First-principles data

Calculations on α-Zn2BaAs2 with PBEsol-1/2 yield an E_g (PBEsol-1/2) of 1.32 eV. When Zn2BaAs2 (tetragonal ThCr2Si2-type (beta), I4/mmm) is measured, the band gap is 0.23 eV (ceramic, four-probe dc conductivity).
With r²SCAN+rVV10, we obtain for a PtIr2(0001) slab [P-3m1, No. 164] an E_surf of 2.4 J/m^2.
With r²SCAN+rVV10, we obtain for a Zn11La3(0 1 1) slab [Immm, No. 71] (remark: perhaps lowered by a distortion) an E_surf of 1.3 J/m^2.
Calculations on Mn3Cs6Cl14 [P3, No. 143] with r²SCAN+U+rVV10 yield a volumetric mass density of 3.01 g cm⁻³ and a formation energy with respect to competing phases of 73 meV atom⁻¹.
Calculations on VO [Pmmn] with HSE06 hybrid DFT yield a calculated minimum direct energy gap of 3.59 eV, a volumetric mass density of 5.64 g cm⁻³ and a formation energy with respect to competing phases of -39 meV atom⁻¹. Measurements on VO (rock-salt, Fm-3m) find a density of 5.758 g/cm³ (287 K).
With r2SCAN meta-GGA, we obtain for the (110) surface of HgBeS2 [I-42d] an E_surf of 0.4 J/m^2.
With r2SCAN meta-GGA, we obtain for the (010) surface of AgIn5S8 [Pmma] an E_surf of 0.5 J/m^2.
Calculations on the (010) surface of Mg2Rh3Zn [Cmmm] with r2SCAN meta-GGA yield a work function Φ of 4.3 eV.
With r²SCAN+rVV10, we obtain for Hf4Cs8Se11 [C2, No. 5] (spin polarisation off) a calculated band gap E_g of 0.5 eV.
With r²SCAN+rVV10, we obtain for ScBi31Ca16O64 [Cm, No. 8] (remark: with spin-orbit coupling) a formation energy with respect to competing phases of 45 meV atom⁻¹.
Calculations on Ir5Cr3 [Amm2, No. 38] with r2SCAN meta-GGA yield a bulk modulus B of 261 GPa.
Calculations on CuAu-ordered InCuS2 [P-4m2, No. 115] with r²SCAN+rVV10 yield an E_f of -0.6 eV per atom. Experiment gives InCuS2 (I-42d) a formation enthalpy of -221.7 kJ/mol.
With HSE06 hybrid DFT, we obtain for GaScO3 [C2/m, No. 12] a calculated minimum direct energy gap of 5.33 eV, a volumetric mass density of 4.58 g cm⁻³ and a formation energy with respect to competing phases of -10 meV atom⁻¹.
Calculations on Pt4BaGe12 [Im-3, No. 204] with r²SCAN+rVV10 yield a total magnetic moment per atom of 0.0 μ_B/atom.
Calculations on the point defect Zn_Cd in AlCdSbTe [Pmn21, No. 31] with the study of a defect (r²SCAN+rVV10, against HSE06's band edges) yield a defect formation energy (DFE) with E_F at the center of the band gap, under defect-favoring growth conditions of 0.08 eV.
Calculations on the point defect Cr_Ge in BaGe4O9 [P321, No. 150] with the study of a defect (r²SCAN, against HSE06's band edges) yield a defect formation energy (DFE) with E_F at the center of the band gap, under defect-favoring growth conditions of 0.67 eV.